Simulation summary

| Crystal | Symmetry | Case | Method | Remark | Theoretical band gap [eV] | lab value |
|---|---|---|---|---|---|---|
| Li4TiCO6 | C2 | -3% biaxial strain in the (001) plane | HSE06 | - | 6.22 | - |
| Ba2ZrTiO6 | #25 | pressure: 3 GPa | LDA | - | 2.26 | Ba2ZrTiO6 (alloy, Pm-3m) at ambient pressure: band gap 3.3 eV (diffuse reflectance) |
| 4H-SiC | P63mc | -1% biaxial strain in the (11-20) plane | PBE | - | 2.14 | unstrained SiC (4H, P63mc): band gap 3.2 eV (indirect) |
| Ag2CuSn | #25 | +1% axial strain in the [001] direction | r²SCAN | - | 0.00 | - |
| ZnO | F-43m | - | GW (G0W0 from PBE) | - | 1.68 | band gap 3.27 eV (zinc blende) |
| SiO2 | #46 | - | HSE06@PBE | - | 7.46 | SiO2 (quartz, P3121): band gap 9.0 eV (approximate) |
| Hg2Cd3S2Se3 | R3m | - | r²SCAN | - | 0.21 | - |
| WMoO4 | #187 | -3% biaxial strain parallel to (0001), zero out-of-plane strain | HSE06@PBE | - | 2.00 | - |
| LaY3O6 | Cm | - | LDA | - | 3.94 | - |
| anatase HfO2 | I41/amd | - | HSE06@PBE | - | 6.19 | HfO2 (phase not stated): band gap 5.8 eV |
| Ti2SiSn | Pmmm | on the lattice of Ti2SiGe | LDA | - | 0.00 | - |
| Mn2SeTe | #160 | non-spin-polarized | LAK | - | 0.00 | Mn2SeTe (alloy, P63mc): band gap 2.7 eV (film, UV-visible optical transmission) |
| LiHS | Ama2 | - | PBEsol+D3(BJ) | - | 3.32 | - |
| CoNbAl6 | #12 | constrained to the TiNbAl6 lattice | LDA | - | 0.00 | - |
| Ge2As2Te5 | #164 | +3% axial strain in the [11-20] direction | rev-vdW-DF2 | doubtful: the k-points may have missed a band edge, or a crossing of bands | 0.25 | - |
| NaEuHfWO6 | #216 | - | PBEsol+U | - | 0.00 | - |